Calculated properties

compound & space group & case & expt. & functional & result \\
\hline
Mn$_3$O$_6$H$_2$ & No. 5 & - & - & r2SCAN+U & G 84 GPa; Young's modulus 213 GPa \\
GaNa$_3$P$_2$ & No. 72 & - & - & HSE06 hybrid DFT & calculated VBM–CBM gap 1.85 eV \\
La$_3$C$_4$N$_8$I & No. 11 & - & - & r2SCAN+rVV10 & net spin moment 0.00 μB per atom \\
IrSbP & No. 18 & - & - & HSE06 hybrid DFT & calculated smallest direct band-gap energy E$_g$,dir 1.28 eV \\
MnTaF8 & C2 & - & - & r2SCAN+U+rVV10 & calculated density 5.02 g/cc; decomposition energy (negative if stable) 75 meV per atom \\
sodium silver nitrite (NaAg(NO$_2$)$_2$) & No. 43 & gap: HSE06, wavelength: 589, thickness: 500 & - & an independent-particle absorption spectrum (r2SCAN, shifted to HSE06's gap) & calculated energy of the absorption threshold above the fundamental gap 0.15 eV; difference in optical absorption threshold between polarizations 0.04 eV; α at λ = 589 nm 0.00 per μm; theoretical maximum solar cell efficiency for a film 500 nm thick 0.1 %; n(589 nm) 1.76; double refraction for 589 nm light 0.445 \\
LiYCoGa5 & P4/nmm & - & - & r2SCAN meta-GGA & mean atomic volume 16.0 A^3/atom \\
cadmium diphosphate (Cd$_2$P$_2$O$_7$) & No. 162 & - & Cd2P2O7 (P-1): volume = 12.12 Å³/atom (292 K, diffraction) & r2SCAN meta-GGA & mean atomic volume 14.2 A^3/atom \\
divanadium hydride (V$_2$H) & No. 134 & - & - & r2SCAN meta-GGA & formation energy from the elements -0.15 eV atom⁻¹ \\
Mn3V2S8 & P-3m1 & - & - & DFT (PBE) & mean atomic volume 16.7 A^3/atom \\
Hf$_2$GeO$_6$ & No. 2 & - & - & DFT (PBE) & calculated density 8.54 g/cc; decomposition energy (negative if stable) 30 meV per atom; cohesive energy E$_c$ 6.74 eV atom⁻¹ \\
IrFeMnO$_6$ & No. 102 & - & - & r2SCAN meta-GGA & calculated VBM–CBM gap 0.00 eV \\
Cu$_2$BiNaO$_4$ & No. 129 & - & - & r2SCAN meta-GGA & calculated density 7.02 g/cc; decomposition energy (negative if stable) 72 meV per atom; cohesive energy E$_c$ 3.86 eV atom⁻¹ \\
BaMgHgAs2 & P3m1 & - & - & HSE06 hybrid DFT & calculated smallest direct band-gap energy E$_g$,dir 0.19 eV \\
PdAuF5 & P-1 & - & - & HSE06 hybrid DFT & calculated VBM–CBM gap 2.21 eV \\
Sn$_5$GaMn$_6$La & No. 160 & - & - & a learned potential, which relaxed it where DFT didn't & average atomic volume at the MLIP-relaxed geometry 19.66 A^3/atom; MLIP formation energy of the MLIP-relaxed structure -0.137 eV atom⁻¹; ML-potential energy above competing phases at the potential's own optimised structure 110 meV per atom \\